1. (111)-oriented CdTe surface in Pm3̄n: HSE06, as a correction to r2SCAN+rVV10 ionization energy of the lowest-energy surface (HSE06) 5.49 eV, HSE06 electron affinity 3.96 eV [measured: CdTe (F-43m): ionisation energy 5.8 eV, electron affinity 4.28 eV]
2. Fr₂O in Fd3̄m: r2SCAN+rVV10 E_form -1.15 eV/atom
3. Mg₂AlNbO₆ in R3: LDA G-modulus 93 GPa, E-modulus 239 GPa
4. (112)-oriented Rh₃PdIn₄ surface in I4/mmm: r2SCAN work function 4.53 eV
5. K12BaY13SbS25 in P1: HSE06 theoretical electronic band gap E_g with SOC included 1.85 eV
6. Zr₃Al₂Si in C2/c: r2SCAN B_0 122 GPa
7. HfMo₂O₈ in P3̄m1: r2SCAN+rVV10 mass per unit volume 4.91 g/cm³, decomposition energy (negative if stable) 27 meV/atom, E_coh 6.32 eV/atom
8. CsLuAu₂Sb₂ in P6₃/mmc: r2SCAN mass per unit volume 8.67 g/cm³, decomposition energy (negative if stable) 5 meV/atom, E_coh 3.57 eV/atom, Fermi-level density of states 0.48 per eV per atom